Formula	Symmetry	System	Theory	Calculated band gap [eV]	observed
ordered Cd0.75Hg0.25S0.5Se0.5	Pmm2	+1.5% biaxial strain in the (100) plane	B3LYP	1.40	-
PtTaSe4	C2/c	+0.75% uniaxial strain along [010]	PBE+D3(BJ)	0.00	-
ordered SrZr0.5Ti0.5O3	P4/mmm	at 4 GPa	HSE03	3.17	-
B2 YMg	-	-	PBEsol+SOC	0.00	-
Al3P2As	P3m1	-	HSE06@PBE	2.25	-
TiMoS4	-	sheet	DFT (PBEsol)	0.00	-
ordered W0.5Mo0.5O3	P4/n	-1.5% uniaxial strain along [100]	HSE06@PBE	2.38	-
ZnSnO3 (zinc metastannate)	R32	-	HSE06@PBE	2.74	ZnSnO3 (R-3): band gap 3.7 eV (powder, optical absorption)